GaInNAs (space group R3m), at 2 GPa / r2SCAN+rVV10 / average volume per atom 17 Å3/atom
AlCo (space group Pm-3m), on the lattice of IrAl / GGA-PBE / largest atomic spin magnetic moment 0.004 μB / Poisson's ratio ν$_{H}$ in the Hill approximation 0.197 / polycrystalline longitudinal sound velocity 5.740 km/s / polycrystalline transverse sound velocity 3.527 km/s / Θ$_{D}$ (elastic) 483.4 K [measured: unstrained AlCo (Pm-3m): Debye temperature = 630 K (calorimetric, adiabatic low-temperature calorimetry)]
Cr7CdO12 (space group Im-3) / PBE+U / E$_{form}$ -2.0 eV/atom
ordered Ga$_{0.25}$Al$_{0.75}$N (space group Cm), +2.4% biaxial strain in the (001) plane / GGA-PBEsol / average volume per atom 11 Å3/atom